Simulation summary

PdAs2 (space group Pa-3)
functional: DFT-PBEsol
remark: without LO-TO splitting
highest optical phonon frequency at Γ: 260 cm^-1

Al1 Ir2 Nb1 (space group P4/mmm)
functional: PET-OMAD-S (machine-learned potential)
G_H: 116.6 GPa
polycrystalline Young's modulus (Hill): 301.1 GPa
C11: 405.6 GPa
C12: 121.9 GPa
C13: 190.0 GPa
C33: 346.9 GPa

C2 Si1 W1 (space group P-4m2)
functional: DFT-PBEsol
wavenumber of the lowest-lying optical phonon at the Brillouin zone centre (negative if imaginary): 189.7 cm^-1

B1 Ga1 P2 (space group P3m1)
functional: DFT (LDA)
Θ_D (elastic): 624.8 K

Al1 N2 Y1 (space group P3m1)
functional: DFT-r2SCAN
m_e*: 0.26 m_0

Ga1 N3 Sc2 (space group Immm)
functional: DFT-PBEsol
cell volume per atom: 10.6 Å³ per atom

Nb1 V1 (space group Pm-3m)
functional: DFT-PBEsol
compression modulus: 185 GPa
observed: Nb1 V1 (alloy, Im-3m): bulk modulus = 153.8 GPa (from elastic constants measured by in-situ neutron diffraction)

wurtzite AlN (space group P63mc), at 1.5 GPa
functional: PBE+D3(BJ)
m_e*: 0.31 m_0